Computed values

| Crystal | Space group | System | Method | Remark | Result | measured |
|---|---|---|---|---|---|---|
| CsZn2PuBr8 | R-3 | - | r²SCAN+rVV10 | - | Zn–Br nearest-neighbor distance 2.32 Å; Pu–Br nearest-neighbor distance 2.88 Å; Cs–Br nearest-neighbor distance 3.88 Å | - |
| ZrCaRb₂Se₄ | P2/m, #10 | - | r²SCAN+rVV10 | - | electron DOS effective mass 1.1 m₀; N_c at room temperature 2.8e+19 cm^-3; ΔE to next CB 1.06 eV; hole mass 0.58 m₀; density of states effective mass of holes 0.80 m₀; hole effective density of states (Nv) at room temperature 1.8e+19 cm^-3 | - |
| GaZnIrMn | F4̄3m, #216 | - | DFT-r2SCAN | elastically unstable | mass density 11.5 g/cc | - |
| VTl₂F₆ | C2/m, #12 | - | r²SCAN+U | - | number of electrons in occupied 6s states per Tl atom 1.9; occupied Tl 6s band center relative to the valence band maximum -2.73 eV; number of electrons in occupied 6p states per Tl atom 0.4; occupied Tl 6p band center relative to the valence band maximum -4.51 eV; number of electrons in occupied 3d states per V atom 2.7; occupied V 3d band center relative to the valence band maximum -4.15 eV | - |
| TaTiP | Pnma, #62 | - | DFT-r2SCAN | - | Ti 3d contribution to N(E_F) in states per eV per Ti atom 0.82; Ta 5d contribution to N(E_F) in states per eV per Ta atom 0.41; P 3p contribution to N(E_F) in states per eV per P atom 0.074 | - |
| Rh₄ScSr₂Sb₃ | P4̄m2, #115 | - | DFT-r2SCAN | - | interband contribution to ε_2 at 0.5 eV 54; interband contribution to ε_2 at 0.75 eV 39; interband contribution to ε_2 at 1 eV 28; interband contribution to ε_2 at 1.25 eV 17; interband contribution to ε_2 at 1.5 eV 15; interband contribution to ε_2 at 2 eV 11 | - |
| SbAsTe₃ | C2/m, #12 | antimony-121 Mössbauer spectra | r²SCAN+rVV10 | - | Sb isomer shift relative to InSb -6.15 mm/s; Sb quadrupole coupling constant -1.58 mm/s; electric field gradient V_zz at Sb 3.61 ×10²¹ V/m²; antimony electric field gradient (EFG) asymmetry parameter 0.10 | - |
| antiperovskite BiCa₃N | - | - | DFT-r2SCAN | - | energy above hull (E_hull) 0.0 meV/atom; cohesive energy of the solid 3.88 eV atom⁻¹; mass density 4.89 g/cc; formation energy E_f calculated with spin–orbit coupling (SOC) -1.199 eV atom⁻¹ | - |
| TiTeSe₄ | C2/m, #12 | - | r²SCAN+rVV10 | - | elastic stiffness C11 32.1 GPa; elastic stiffness C12 10.0 GPa; elastic stiffness C13 14.8 GPa; elastic stiffness C22 105 GPa; elastic stiffness C23 25.4 GPa; elastic stiffness C33 111 GPa | - |
| BiPd₂Sc | Fm3̄m, #225 | - | DFT-HSE06 | - | calculated band gap including spin-orbit coupling 0.00 eV | - |
| AuPt₂Ni₃ | P4/mmm, #123 | - | DFT-r2SCAN | - | electronic density of states N(E_F) with SO coupling 1.06 per eV per atom | - |
| C2H12F6N2Si | C2/c | - | r²SCAN+rVV10 | - | electron DOS effective mass 1.1 m₀; N_c at room temperature 2.7e+19 cm^-3; ΔE to next CB 0.99 eV; hole mass 45 m₀; density of states effective mass of holes 22 m₀; hole effective density of states (Nv) at room temperature 2.6e+21 cm^-3 | - |
| C10H14B2CdCl4N2O4 | P-1 | - | r²SCAN+rVV10 | - | electron effective mass at 11° from the normal to the ac plane 2.8 m₀; electron effective mass at 10° from the a axis 4.8 m₀ | - |
| K3Na2InBr6 | C2/m | - | r²SCAN+rVV10 | - | electric field gradient V_zz at Na 0.164 ×10²¹ V/m²; sodium electric field gradient (EFG) asymmetry parameter 0.69; modulus of the sodium nuclear quadrupole coupling e²Qq/h 0.413 MHz; position of the highest-frequency peak in the sodium NQR spectrum 0.222 MHz; electric field gradient V_zz at In -1.33 ×10²¹ V/m²; indium electric field gradient (EFG) asymmetry parameter 0.68 | - |
| AgSF | P1̄, #2 | - | DFT-r2SCAN | - | interband contribution to ε_2 at 3 eV 2.2; interband contribution to ε_2 at 5 eV 2.3 | - |
| HgMn3Cl8 | R-3m | - | r²SCAN+U+rVV10 | - | Mn–Cl nearest-neighbor distance 2.55 Å; Hg–Cl nearest-neighbor distance 2.66 Å | - |
| Y₂LaK₃Se₆ | C2/m, #12 | - | DFT-HSE06 | - | calculated direct band gap 3.26 eV; calculated band gap including spin-orbit coupling 2.70 eV; calculated direct gap E_g,dir with spin-orbit coupling included 3.21 eV | - |
| PdHf₂Sb₃ | P4̄m2, #115 | - | DFT-r2SCAN | - | density of electronic states at ε_F 0.45 per eV per atom | - |
| C₁₂H₁₀O₂PbS₂ | P2₁/c, #14 | - | r²SCAN+rVV10 | - | elastic stiffness C11 86.4 GPa; elastic stiffness C12 23.8 GPa; elastic stiffness C13 9.5 GPa; elastic stiffness C22 46.7 GPa; elastic stiffness C23 23.8 GPa; elastic stiffness C33 27.7 GPa | - |
| C15 Ni₂Yb | - | - | DFT-r2SCAN | - | number of electrons in occupied 5d states per Yb atom 2.2; DOS-weighted average of E − E_F over occupied Yb 5d states -2.75 eV; number of electrons in occupied 4f states per Yb atom 13.7; DOS-weighted average of E − E_F over occupied Yb 4f states -0.38 eV; number of electrons in occupied 3d states per Ni atom 8.8; DOS-weighted average of E − E_F over occupied Ni 3d states -1.81 eV | - |
| GaIr₂LaSi | P4/nmm, #129 | - | DFT-r2SCAN | - | wavelength of the reflectance dip 600 nm; R_min at the reflectivity dip 44 % | - |
| BiCoSbO6 | P42nm | - | r²SCAN+U | - | elastic stiffness C11 211 GPa; elastic stiffness C12 144 GPa; elastic stiffness C13 126 GPa; elastic stiffness C33 362 GPa; elastic stiffness C44 75.8 GPa; elastic stiffness C66 165 GPa | - |
| Sr2Cr2O5N | P4/mmm | - | DFT-HSE06 | - | calculated bandgap 0.00 eV | - |
| PdAsTe | P2₁3, #198 | - | DFT-r2SCAN | - | number of electrons in occupied 5s states per Te atom 1.8; DOS-weighted average of E − E_F over occupied Te 5s states -11.95 eV; number of electrons in occupied 5p states per Te atom 4.0; DOS-weighted average of E − E_F over occupied Te 5p states -3.82 eV | - |
| Sn₂Ti₆P | P6̄2m, #189 | - | DFT-r2SCAN | - | interband contribution to ε_2 at 3 eV 15; interband contribution to ε_2 at 5 eV 11 | - |
| Au₂PdSrGe | Imm2, #44 | - | DFT-r2SCAN | - | Sr 4d contribution to N(E_F) in states per eV per Sr atom 0.33; Pd 4d contribution to N(E_F) in states per eV per Pd atom 0.30; Au 5d contribution to N(E_F) in states per eV per Au atom 0.11; Ge 4s contribution to N(E_F) in states per eV per Ge atom 0.057; Ge 4p contribution to N(E_F) in states per eV per Ge atom 0.63 | - |
| Ti2MnRh9 | P4/mmm | - | DFT-r2SCAN | - | net magnetization 0.00 μ_B/atom | - |
| FeCo₂F₆ | P4₂/mnm, #136 | - | r²SCAN+U | - | net magnetization 0.00 μ_B/atom | - |
| MnKCs₂F₆ | I4/mmm, #139 | - | r²SCAN+U | - | ΔE_f -3.02 eV atom⁻¹ | - |
| Rh2VGe | I4/mmm | - | DFT-r2SCAN | - | electric field gradient V_zz at Ge 1.59 ×10²¹ V/m²; germanium electric field gradient (EFG) asymmetry parameter 0.81; modulus of the germanium nuclear quadrupole coupling e²Qq/h 7.53 MHz; position of the highest-frequency peak in the germanium NQR spectrum 1.18 MHz | - |
| Ti₃SiCN | P3̄m1, #164 | - | DFT-r2SCAN | - | modulus of the nitrogen nuclear quadrupole coupling e²Qq/h 0.116 MHz; position of the highest-frequency peak in the nitrogen NQR spectrum 0.087 MHz | - |
| CuAlTe₂ (copper aluminum telluride) | Pm, #6 | - | DFT-HSE06 | - | calculated direct band gap 1.56 eV; calculated band gap including spin-orbit coupling 1.30 eV; calculated direct gap E_g,dir with spin-orbit coupling included 1.35 eV | CuAlTe2 (I-42d): band gap = 2.06 eV |